LiPd (P-6m2) by r2SCAN + spin-orbit coupling (remark: not checked against measurements) → combined area of the spin-up and spin-down Fermi surfaces 25.6 Å⁻², vF (Fermi-surface average) 9.47 ×10⁵ m/s, DOS at EF 0.258 states/(eV atom)
gallium zinc oxide (amorphous, 1 Ga per 2 Zn), Zn atom (bonded to 4 O; 3.79 Å from the defect) at an O vacancy (charge 0; the missing O was bonded to 1 Ga and 2 Zn; nearest metals Ga at 1.5 Å, Zn at 1.6 Å, Zn at 2.0 Å, Ga at 3.1 Å and Zn at 3.6 Å) by HSE06 on r2SCAN geometries (remark: such values missed their lab check; a learned potential made the glass) → zinc-67 quadrupolar coupling C_Q 3.4 MHz
H-transfer step from adsorbed NHN to the Ru(10-15) surface, NHN* → N₂* + H* by RPBE//rev-vdW-DF2 → forward barrier Ea,fwd, referenced to the adsorbed reactant 1.07 eV
single Br-for-Si substitution 2.3 Å deep in the Mo/Si-terminated (110) slab of tetragonal MoSi₂ by RPBE on rescaled rev-vdW-DF2 geometries (remark: the same calculation in rev-vdW-DF2 missed its lab check on pure metals) → formation energy of substitutional Br on the Si site relative to HBr(g) − 1/2 H₂(g) and Si(s) 4.41 eV, impurity segregation energy, E(this site) − E(same site type 4.5 Å deep) -0.26 eV
α-cristobalite SiO2(101) with 4.9 single silanols per nm², band of the bend of OH bonded to Si (2 modes per cell) at the reacting site after the step O-H* + Si(nPr)Cl3 → O-Si(nPr)Cl2* + HCl, 1.6 nm² cell by DFT-PBEsol (remark: such values missed their lab check in r2SCAN+rVV10; the product may have lower forms; less sure, as it couples to atoms that were held) → mean harmonic wavenumber weighted by IR intensity 853 cm^-1
m-HfO₂(-111) with surface chlorine in both bridging (6.9 nm⁻²) and terminal (2.3 nm⁻²) positions, HfCl4 adsorbed, slab cell with a surface area of 1.31 nm² by transition-state theory on ωB97M-V//r2SCAN+rVV10 (remark: not checked against measurements; includes the strain of a crowded layer) → Arrhenius Ea for molecular desorption at 250 °C 0.52 eV, 150 °C rate constant for desorption as the intact molecule, as log10(k/s⁻¹) 10.1, 250 °C rate constant for desorption as the intact molecule, as log10(k/s⁻¹) 11.3, 350 °C rate constant for desorption as the intact molecule, as log10(k/s⁻¹) 12.1, 450 °C rate constant for desorption as the intact molecule, as log10(k/s⁻¹) 12.6
missing O atom near the interface of amorphous HfO₂ with amorphous InGa₃Zn₂O₈, 6.3 Å into the amorphous InGa3Zn2O8 from interface 1, total charge 0, reaction: the O vacancy + H2 → 2 H on its cations by RPBE (remark: one path at one site in one model; an end point may not be fully relaxed; not checked against measurements) → forward activation energy 0.54 eV, barrier height for the reverse reaction 0.65 eV, ΔE_rxn -0.11 eV
clean Mo(110), tetrakis(dimethylamido)molybdenum adsorbed on a full inhibitor layer of aniline (bound by aniline → C6H6N* + ½ H2; 2.6 per nm²), less one molecule per cell,, slab cell with a surface area of 1.54 nm² by transition-state theory on r2SCAN+rVV10 (remark: not checked against measurements; its electronic state is in doubt; with estimated vibrations) → Arrhenius Ea for molecular desorption at 250 °C 0.90 eV, base-10 logarithm of the Arrhenius A factor for non-dissociative desorption in s⁻¹ at 250 °C 18.6, 150 °C rate constant for desorption as the intact molecule, as log10(k/s⁻¹) 7.9, 250 °C rate constant for desorption as the intact molecule, as log10(k/s⁻¹) 10.0, 350 °C rate constant for desorption as the intact molecule, as log10(k/s⁻¹) 11.4
amorphous In-Ga-Zn oxide (In:Ga:Zn = 5:1:6), Zn atom (bonded to 5 O; 3.89 Å from the defect) at an O vacancy holding one H (charge +1; as H on metal; the missing O was bonded to 1 In, 1 Ga and 1 Zn; nearest metals Ga at 1.8 Å, In at 2.0 Å, Zn at 2.8 Å, In at 3.4 Å and Zn at 3.7 Å) by HSE06 on r2SCAN geometries (remark: such values missed their lab check; a learned potential made the glass) → zinc-67 quadrupolar coupling C_Q -13.3 MHz
Sn on S's site in free-standing monolayer SnS (puckered) by r2SCAN+rVV10 (remark: such values missed their lab check) → (+/0) CTL above the VBM 0.41 eV, (+/0) CTL below the CBM 1.46 eV, ε(+1/0) − E_vac -4.54 eV, (0/-) CTL above the VBM 1.19 eV, (0/-) CTL below the CBM 0.68 eV, ε(0/-1) − E_vac -3.76 eV
iridium monosilicide(111) surface (Pnma), outer planes as cut: Ir/Ir/Si/Ir at depths of 0.0/0.2/1.1/1.3 Å, axes: 5.6 × 3.3 × 6.3 Å by optB88-vdW//rev-vdW-DF2 (remark: not checked against measurements) → work function 5.15 eV; vs lab value: IrSi (Pnma): work function = 5.08 eV (photoemission in UHV)
Ta(CH₃)(NH₃)Cl₂ adsorbed on the N-terminated (10-11) surface of ε-TaN by rev-vdW-DF2 (remark: this method missed its lab check; some starts fell apart, so it may be short-lived) → formation energy with Ta(s), CH₄(g), HCl(g), NH₃(g) and H₂(g) as reference species -4.68 eV